Compound	Symmetry	System	Method	Remark	Result	experiment
half-Heusler ScNiBi	-	-	PBEsol	-	calculated smallest valence-to-conduction band gap at the same k-point 1.039 eV	-
CaTa2O6	P-31m	-	PBEsol	without LO-TO splitting	maximum zone-center phonon frequency (no LO-TO splitting) 746 cm^-1	-
rock salt LiBr	-	-	GW (G₀W₀@PBEsol)	-	calculated band-gap energy 7.23 eV	band gap 7.9 eV
tetragonal LaNi2P2	I4/mmm, no. 139	-	r2SCAN	-	DOS near EF (about ±0.2 eV) 0.374 states/eV per atom	-
monoclinic Ca6As2PI3	C2/m, no. 12	-	LDA	doubtful	effective mass of electrons 0.42 m₀	-
B1 ScN	-	-	PBEsol	-	DOS near EF (about ±0.4 eV) 0.042 states/eV per atom; G_Hill 166.5 GPa; isotropic Young's modulus in the Voigt–Reuss–Hill (VRH) scheme 396.7 GPa; elastic tensor component C11 429.9 GPa; elastic tensor component C12 106.3 GPa; elastic tensor component C44 169.8 GPa	-
L12 ScGa3	-	(111) in-plane biaxial strain of -0.75%	PBEsol	-	cell volume per atom 16.5 Å3/atom	unstrained ScGa3 (Pm-3m): volume 17.17 Å³/atom (diffraction)
beta-cristobalite SiO2	I-42d, no. 122	(001) in-plane biaxial strain of +2%	HSE06@PBE	-	calculated band-gap energy 7.51 eV	unstrained SiO2 (phase not stated): band gap 9.0 eV (300 K)